Simulation summary

[HSE06@PBE] NaAlAsI (Fmmm), (110) surface, 5.9 Å film: calculated smallest valence-to-conduction band gap at the same k-point = 1.482 eV
[PBE] InGaAlAs3(0 1 0) surface (Cm), d_slab = 4.2 Å: calculated smallest valence-to-conduction band gap at the same k-point = 1.769 eV
[PBEsol0] InScAl2O6(0 0 1) surface (P21/c), d_slab = 10.3 Å: calculated smallest valence-to-conduction band gap at the same k-point = 4.020 eV
[PBE] low cristobalite (SiO2), (0 0 1) surface, d_slab = 7.0 Å: calculated smallest valence-to-conduction band gap at the same k-point = 4.029 eV; vs expt.: bulk SiO2 (P42/mnm): optical gap 8.75 eV (single crystal, 290 K, optical absorption threshold)